DFT results

Task: estimate the PBE+rVV10L result for Ir<sub>3</sub>Al<sub>4</sub> in C2/m, #12 (remark: doubtful: the cell's symmetry or starting geometry may have kept it from a lower structure).
Answer: density of states at the Fermi level 0.381 states/eV per atom

Task: estimate the DFT-r2SCAN result for lanthanum pyrosilicate (La<sub>2</sub>Si<sub>2</sub>O<sub>7</sub>) in P2<sub>1</sub>/m, #11 ((001) biaxial strain, ε<sub>∥</sub> = +1.5%, ε<sub>⊥</sub> = 0).
Answer: mean distance to the nearest neighbour 1.764 Å, shortest distance from Si to its first shell of neighbours 1.611 Å and longest distance from Si to its first shell of neighbours 1.683 Å

Task: estimate the DFT-r2SCAN result for MoPt<sub>2</sub>Si<sub>3</sub> in Pmc2<sub>1</sub>, #26 (under uniaxial strain of +1% in the [100] direction).
Answer: volume 15 Å³ per atom
Experimentally, unstrained MoPt2Si3 (Pmc21) has a volume of 14.57 Å³/atom (293 K, diffraction).

Task: estimate the DFT-PBE result for Pb2CGe in P3m1.
Answer: density of states within about 0.4 eV of the Fermi level 0.371 states/eV per atom